First-principles data

AlPO4 in P21 (-1.2% biaxial strain in the (001) plane) was studied in GGA-PBEsol (remark: without LO-TO splitting), where its highest phonon wavenumber at q = 0 (without LO–TO splitting) equals 1241 cm⁻¹.
Within r2SCAN meta-GGA, chalcopyrite zinc germanium dinitride (remark: without LO-TO splitting) is found to have a highest phonon wavenumber at q = 0 (without LO–TO splitting) of 766 cm⁻¹. Experiment gives ZnGeN2 (Pna21) a highest zone-centre phonon of 785.9 cm⁻¹ (single crystal, polarized micro-Raman).
BaSrPdAg in Amm2 (+1% biaxial strain in the (001) plane) was studied in r2SCAN meta-GGA (remark: without LO-TO splitting), where its highest phonon wavenumber at q = 0 (without LO–TO splitting) equals 123 cm⁻¹.
PdPtTe<sub>2</sub> in Pmmm was studied in GGA-PBEsol (remark: without LO-TO splitting), where its highest phonon wavenumber at q = 0 (without LO–TO splitting) equals 229 cm⁻¹.
Within r2SCAN meta-GGA, BaCuSbSe<sub>3</sub> in P2<sub>1</sub>/m (remark: without LO-TO splitting) is found to have a highest phonon wavenumber at q = 0 (without LO–TO splitting) of 184 cm⁻¹.
Within HSE06 hybrid DFT, InAl3PSb3 in R3m (-1% uniaxial strain along [11-20]) (remark: without LO-TO splitting) is found to have a highest phonon wavenumber at q = 0 (without LO–TO splitting) of 427 cm⁻¹.
rocksalt tantalum monocarbide in Fm-3m (under uniaxial strain of +3% in the [111] direction, other dimensions fixed) was studied in N12 (remark: without LO-TO splitting), where its highest phonon wavenumber at q = 0 (without LO–TO splitting) equals 562 cm⁻¹.
CuCNO in P63mc was studied in MACE-MPA-0 (machine-learned potential) (remark: without LO-TO splitting), where its highest phonon wavenumber at q = 0 (without LO–TO splitting) equals 2342 cm⁻¹.
Mo<sub>2</sub>N (dimolybdenum nitride) in P6<sub>3</sub>/mmc was studied in HSEsol (remark: without LO-TO splitting), where its highest phonon wavenumber at q = 0 (without LO–TO splitting) equals 617 cm⁻¹.
SrIrRhS<sub>6</sub> in P312 was studied in HSE06 hybrid DFT (remark: without LO-TO splitting), where its highest phonon wavenumber at q = 0 (without LO–TO splitting) equals 359 cm⁻¹.
Within r2SCAN meta-GGA, elpasolite Cs<sub>2</sub>KScCl<sub>6</sub> (remark: without LO-TO splitting) is found to have a highest phonon wavenumber at q = 0 (without LO–TO splitting) of 302 cm⁻¹.
Nb<sub>2</sub>Pd in P4/nmm (P = 2 GPa) was studied in GGA-PBEsol (remark: without LO-TO splitting), where its highest phonon wavenumber at q = 0 (without LO–TO splitting) equals 248 cm⁻¹.
Ti<sub>5</sub>Te in C2/m (keeping the Zr<sub>5</sub>Te lattice) was studied in GGA-PBEsol (remark: without LO-TO splitting), where its highest phonon wavenumber at q = 0 (without LO–TO splitting) equals 210 cm⁻¹.
ordered AlP<sub>0.4</sub>As<sub>0.4</sub>Sb<sub>0.2</sub> in Imm2 (P = 4 GPa) was studied in GGA-PBEsol (remark: without LO-TO splitting), where its highest phonon wavenumber at q = 0 (without LO–TO splitting) equals 445 cm⁻¹.
Within GGA-PBEsol, Rb<sub>2</sub>PtF<sub>6</sub> (rubidium hexafluoroplatinate(IV)) in Fm-3m (remark: without LO-TO splitting) is found to have a highest phonon wavenumber at q = 0 (without LO–TO splitting) of 580 cm⁻¹.
PtNiCuAl3 in P4mm was studied in GGA-PBEsol (remark: without LO-TO splitting), where its highest phonon wavenumber at q = 0 (without LO–TO splitting) equals 367 cm⁻¹.
Within r2SCAN meta-GGA, C49 titanium disilicide (ε_[001] = +1.5%, uniaxial) (remark: without LO-TO splitting) is found to have a highest phonon wavenumber at q = 0 (without LO–TO splitting) of 463 cm⁻¹.
Ca<sub>2</sub>Li<sub>2</sub>SeTeF<sub>2</sub> in P4mm was studied in r2SCAN meta-GGA (remark: without LO-TO splitting), where its highest phonon wavenumber at q = 0 (without LO–TO splitting) equals 434 cm⁻¹.
CaSr3S4 in P4/mmm was studied in PET-OMat-S (machine-learned potential) (remark: without LO-TO splitting), where its highest phonon wavenumber at q = 0 (without LO–TO splitting) equals 271 cm⁻¹.
Within Stillinger-Weber (force field), Cd<sub>4</sub>Hg<sub>3</sub>S<sub>6</sub>Se in R3m (P = 1 GPa) (remark: without LO-TO splitting) is found to have a highest phonon wavenumber at q = 0 (without LO–TO splitting) of 381 cm⁻¹.
Ga3SbN3As in P3m1 (on the lattice of Ga3AlN3As) was studied in r2SCAN meta-GGA (remark: without LO-TO splitting), where its highest phonon wavenumber at q = 0 (without LO–TO splitting) equals 761 cm⁻¹.
Within vdW-DF3-opt2, SrRu<sub>2</sub>O<sub>6</sub> in P-31m (+2.25% shear, axes [1-100] and [0001]) (remark: without LO-TO splitting) is found to have a highest phonon wavenumber at q = 0 (without LO–TO splitting) of 649 cm⁻¹. As measured, unstrained SrRu2O6 (layered hexagonal, Ru honeycomb, P-31m) has a highest zone-centre phonon of 632.5 cm⁻¹ (powder, 300 K, polarized Raman).
Within HSE06 hybrid DFT, Zr<sub>6</sub>AgIn in Pm-3 (remark: without LO-TO splitting) is found to have a highest phonon wavenumber at q = 0 (without LO–TO splitting) of 251 cm⁻¹.
ZnCo2In in P4/mmm was studied in r2SCAN meta-GGA (remark: without LO-TO splitting), where its highest phonon wavenumber at q = 0 (without LO–TO splitting) equals 282 cm⁻¹.